sodium copper trifluoride(100) slab (No. 62), t_film = 5.6 Å; DFT-LDA (remark: doubtful: it includes the strain energy of another functional's geometry); surface energy: 0.43 J/m²
fergusonite LaNbO4 (C2/c), Ru substituting for Nb, 1 in 4; DFT-LDA (remark: doubtful: it includes the strain energy of another functional's geometry); substitution energy: 7.69 eV
LiMgPdSn(110) slab (No. 216), t_film = 4.5 Å; PET-MAD-S 1.6 (machine-learned potential); surface energy: 0.89 J/m²
Pb6CdSnS8 (No. 10), Sn(S)[0] (next to 1 Cd and 5 Pb), pure-element reservoirs, 32-atom supercell; r²SCAN+SOC (remark: doubtful: it includes the strain energy of another functional's geometry); formation energy: 2.84 eV
KAuSe (No. 63); HSE06 hybrid DFT; lattice constant a: 6.577 Å; lattice constant b: 8.129 Å; lattice constant c: 7.087 Å; density: 5.522 g/cm³; mean distance to the nearest neighbour: 2.734 Å; shortest distance between two atoms: 2.432 Å; vs observed: a = 6.494, b = 8.107, c = 6.672 Å (diffraction, on the paper's own axes)
Ga4Al2BP7 (No. 160), Cd(Ga) (site 4 of 4), sublattice concentration 1/16; DFT-LDA (remark: doubtful: the moment doesn't fit the electron count, so bands are partly filled on this k-mesh); net spin moment of the cell: 0.555 μB; largest spin moment on one atom: 0.140 μB
Fe3Co5 (No. 99), Ga(Co) (site 1 of 5), sublattice concentration 1/20; r2SCAN meta-GGA; substitution energy: 0.17 eV
Sr2Ir3CuGa4 (No. 115), Ca(Sr), 10% Ca doping; r2SCAN meta-GGA; density of states within about 0.4 eV of the Fermi level: 0.428 states/eV per atom
D019 Ti3In; HSE03; density of states within about 0.4 eV of the Fermi level: 0.819 states/eV per atom
ordered LaP0.2As0.8(010) slab (No. 71), t_film = 6.1 Å; r2SCAN meta-GGA; mean distance to the nearest neighbour: 2.959 Å; distance between the film's outermost nuclei: 3.144 Å; shortest distance between two atoms: 2.892 Å
Sc2MnC2 (C2/m); r2SCAN meta-GGA; volume: 13.2 Å³ per atom
Li2NiO6I (No. 146), Pt(Ni), sublattice concentration 1/4; HSE06 hybrid DFT (remark: doubtful: it includes the strain energy of another functional's geometry); substitution energy: -1.06 eV
Zr2Ni2P3 (No. 2), Pt(Ni) (site 1 of 2), sublattice concentration 1/8; DFT (PBEsol); density of states within about 0.4 eV of the Fermi level: 0.444 states/eV per atom
sulvanite (Cu3VS4); MACE-MPA-0+D3(BJ) (machine-learned potential); volume: 18.8 Å³ per atom; vs observed: volume = 19.59 Å³/atom (diffraction)
MgLaRhSi2(100) slab (No. 119), t_film = 10.3 Å; PET-OMat-S (machine-learned potential); surface energy: 1.26 J/m²
Ba2MgPd4In3 (C222); BEEF-vdW; density of states within about 0.4 eV of the Fermi level: 0.534 states/eV per atom